First-principles data

DFT-r2SCAN gives ZrAl3-type TlPd3 (I4/mmm, tetragonal) a formation energy of -0.25 eV per atom.
r2SCAN+U predicts that Ni12La18O41 (Cm, monoclinic) has a magnetic moment of 0.00 μB per atom.
DFT-r2SCAN predicts that the (102) surface of MgHgZn2Se4 (I-42m) (remark: on (102), next to Hg and Se) has a barrier to splitting adsorbed H2 in r2SCAN of 1.35 eV, a barrier to splitting gaseous H2 in r2SCAN of 1.227 eV, an energy of H2's fragments side by side in r2SCAN of 0.45 eV and a transition-state energy for splitting H2 in r2SCAN of 1.23 eV.
DFT-r2SCAN gives Sc15Ta16O64As (C2, monoclinic) a formation energy of -3.40 eV per atom.
DFT-r2SCAN gives TaYC2 (Pnma, orthorhombic) a density of 8.79 g/cm³, an energy above competing phases of 33 meV/atom, a cohesive energy of 7.43 eV/atom and a states at Fermi level of 0.24 per eV per atom.
DFT-HSE06 predicts that Ti2CrO5 (C2/c, monoclinic) has a volume of 10.4 Å³ per atom. As measured, it has a volume of 10.37 Å³/atom (diffraction).
G0W0 with the Bethe-Salpeter equation (from r2SCAN) predicts that rosiaite-type strontium metaantimonate has an energy of the lowest direct exciton by G0W0 and the Bethe-Salpeter equation of 5.32 eV and a theoretical binding energy of the exciton that the optical gap counts of 0.58 eV.
r2SCAN+rVV10 gives the (104) surface of Au2TlBi2 (P4/nmm) (remark: perhaps lowered by a distortion) a surface energy of 0.49 J/m².
r2SCAN+rVV10 predicts that gadolinium tantalate (P2/c, monoclinic) has a volume of 12.5 Å³ per atom. In the lab, it shows a volume of 12.61 Å³/atom (diffraction).
DFT-r2SCAN predicts that a (201) slab of AlB15As8P8 (C2, monoclinic) has a surface energy of 1.56 J/m².
DFT-r2SCAN predicts that Al4FeTh (Cmcm, orthorhombic) has a spin polarisation of the current, negative for the minority spin of 0.00 %, a lowest plasma frequency of any direction of 1.78 eV, a highest plasma frequency of any direction of 3.74 eV, a resistivity times mean free path of 20.5 10⁻¹⁶ Ω m², a resistivity times mean free path, along the best axis of 14.0 10⁻¹⁶ Ω m² and a resistivity times mean free path, along the worst axis of 55.9 10⁻¹⁶ Ω m².
HSEsol gives GaSr3N3 (P63/m, hexagonal) a theoretical least direct gap of 1.55 eV, a theoretical band gap with spin-orbit coupling of 1.45 eV, a density of 4.79 g/cm³ and an energy above competing phases of -18 meV/atom. Experimentally, it has a density of 4.616 g/cm³ (hexagonal, 235 K, X-ray density).